Calculated properties

PBEsol gives In2AgCu (P-6m2) a bulk modulus of 80 GPa. PBEsol predicts that hexagonal GaAs (P6<sub>3</sub>/mmc, hexagonal) has a calculated band gap of 0.00 eV. Experimentally, GaAs (sphalerite, F-43m) has a band gap of 1.42 eV (298 K). PET-OMAD-S (machine-learned potential) gives orthorhombic W<sub>4</sub>Mo<sub>3</sub> (Fmm2, orthorhombic) (-0.5% (001) biaxial strain) a volume of 15.5 Å³/atom. Stillinger-Weber (force field) gives HgZn3S2Te2 (P3m1) an elastic constant C44 of 24.56 GPa. HSE06@PBE predicts that monoclinic ordered Sn<sub>0.75</sub>Si<sub>0.25</sub>O<sub>2</sub> (P2/m, monoclinic) has a calculated band gap of 3.23 eV. r²SCAN+D3(BJ) gives ZrNBr (Pmmn) (+0.8% biaxial strain in the (001) plane) (remark: doubtful) a hole mass (harmonic mean over directions) of 0.719 m_e. revPBE predicts that tetragonal Bi<sub>2</sub>IrMnO<sub>6</sub> (P4mm, tetragonal) has a net moment of 0.43 μB/atom. LDA predicts that 2H-WSe<sub>2</sub> has a volume of 19.6 Å³/atom. In the lab, it shows a volume of 20.15 Å³/atom (diffraction). PBE predicts that tetragonal NaCrN<sub>2</sub> (I-42d, tetragonal) (+1.6% (001) biaxial strain) has a volume of 13.7 Å³/atom. PBE predicts that monoclinic Ag<sub>2</sub>PdSn (Pm, monoclinic) has a volume of 18.3 Å³/atom. vdW-DF-C09 predicts that wurtzite BP (P6<sub>3</sub>mc, hexagonal) has a volume of 11.9 Å³/atom. In the lab, BP (F-43m) shows a volume of 11.77 Å³/atom (diffraction). HSE06@PBE predicts that rhombohedral ordered Ge<sub>0.25</sub>Si<sub>0.75</sub> (R3, rhombohedral) has a calculated band gap of 0.93 eV. MACE-MPA-0 (machine-learned potential) gives B2 FeAl an energy of formation of -0.32 eV/atom. Experiment gives it a formation enthalpy of -51.04 kJ/mol (298 K). rVV10 gives hexagonal ordered W<sub>0.5</sub>Mo<sub>0.5</sub>S<sub>2</sub> (P-6m2, hexagonal) a density of 6.085 g/cm³, a mean distance to the nearest neighbour of 2.440 Å, a lattice constant a of 3.216 Å, a lattice constant c of 12.43 Å and a mean distance from the S site to its 3 nearest neighbours of 2.440 Å. PBEsol+D4 predicts that rock salt CaO (Fm-3m, cubic) (+3% (001) biaxial strain) (remark: without LO-TO splitting) has a top optical phonon of 322 cm-1. In the lab, unstrained CaO (Fm-3m) shows a highest zone-centre phonon of 311 cm⁻¹. PBEsol predicts that CuFeSe2 (R-3m) (started as R-3m) has a volume of 15.8 Å³/atom. When CuFeSe2 (P-42c) is measured, the volume is 21.12 Å³/atom (diffraction).